Computed values

In the lab, LiNbO3 (R3c) shows a = 5.147, c = 13.862 Å (hexagonal). We ran SCAN on ferroelectric LiNbO3 (R3c) and found that its a-axis lattice constant is 5.126 Å and its lattice constant c is 13.871 Å.

We ran B3LYP on Co3O4 (Fd-3m) (remark: the highest of several) and found that its zone-center LO phonon frequency is 713 cm-1.

In experiments on YPtSb (F-43m), a = 6.516 Å (diffraction). We ran HSE06+D3 on YPtSb (F$\bar{4}$3m, #216) and found that its a-axis lattice constant is 6.460 Å.

Measurements on KEuPSe4 (P21/m) find an optical gap of 1.88 eV (at an unstated temperature). We ran HISS on KEuPSe4 (P21/m) (on the r2SCAN+rVV10 structure) and found that its calculated smallest direct band-gap energy E$_{g}$,dir is 2.20 eV.